First-principles data

We ran PBEsol on Li1 Lu2 O6 Os1 (P21/c, #14) and found that its atomic volume is 11.0 Å³ per atom.

Experiment gives AgCl (Fm-3m) a volume of 21.33 Å³/atom (diffraction). We ran MACE-MPA-0 (machine-learned potential) on silver chloride (R3m, #160) and found that its atomic volume is 28.1 Å³ per atom.

When Au2 Co1 In2 (P-3m1, #164) is calculated with SCAN+rVV10 (remark: doubtful: it includes the strain energy of another functional's geometry), the ΔHf is -0.09 eV per atom.

When rutile magnesium fluoride (P42/mnm, #136) ((001) plane strained biaxially by -3%) is calculated with r2SCAN, the out-of-plane strain normal to (001) is 2.097 %.

When ZrSeTe (I212121) (+1% uniaxial strain along [010]) is calculated with r2SCAN, the onset of the high-absorption region (α ≥ 10/μm) is 1.930 eV, the reflectance (589 nm) is 29.94 %, the refractive index n (λ = 589 nm) is 3.336, the extinction coefficient κ (λ = 589 nm) is 0.495, the refractive index n (λ = 193 nm) is 1.543 and the extinction coefficient κ (λ = 193 nm) is 1.149.

We ran M11-L on O8 P2 Rb1 V1 (C2/m, #12) and found that its theoretical band-gap energy is 1.27 eV.

We ran PBEsol on Pt5Ni3 (Cmmm) (spins alternating (100) planes) and found that its total magnetic moment per atom is 0.00 μB per atom.

We ran SevenNet-l3i5 (machine-learned potential) on As6 Nb1 O12 (R-3, #148) and found that its C44 is 4.87 GPa, its Poisson's ratio (Hill) is 0.034, its longitudinal wave speed cL in a polycrystal is 1.651 km/s, its aggregate shear-wave velocity VS is 1.147 km/s and its Debye temperature from elastic constants is 143.8 K.

When Ag2SnSe2Te (Cmc21) (at 1.5 GPa) is calculated with HSE06, the theoretical lowest direct bandgap is 0.877 eV.

When Al1 Ba7 Bi2 O2 (I4/mmm, #139) is calculated with PBEsol, the density of electronic states g(E) within roughly 0.4 eV on either side of the Fermi level is 0.479 states/eV per atom.

We ran PBEsol on C3 Ta2 W2 (C2/m, #12) (remark: without LO-TO splitting) and found that its top zone-centre optical mode is 733 1/cm.

We ran SCAN+rVV10 on C6 Mo2 Si3 Ti1 (P3m1, #156) and found that its ΔHf is 0.00 eV per atom.